Simulation summary

[DFT-PBEsol] La2TeSeH2 (space group P-6m2): cell volume per atom = 20 Å^3/atom
[BLYP] YAlF6 (space group Fm-3m), +3% biaxial strain in the (001) plane: cell volume per atom = 17 Å^3/atom
[rev-vdW-DF2] AuInS2 (space group Pmn21, No. 31): cell volume per atom = 25 Å^3/atom
[EAM (force field)] Ni5Al (space group Cmmm): cell volume per atom = 11 Å^3/atom
[PET-OMAD-S (machine-learned potential)] RuTi2 (space group I4/mmm, No. 139): cell volume per atom = 15 Å^3/atom
[DFT-PBEsol] Zr2AuZn (space group Pmm2, No. 25): cell volume per atom = 18 Å^3/atom
[rev-vdW-DF2] Y2C electride (space group R-3m): cell volume per atom = 23 Å^3/atom; vs experiment: volume = 22.71 Å³/atom (diffraction)
[MACE-MPA-0 (machine-learned potential)] vacancy-ordered double perovskite rubidium hexachlorostannate(IV): cell volume per atom = 31 Å^3/atom; vs experiment: volume = 28.94 Å³/atom (diffraction)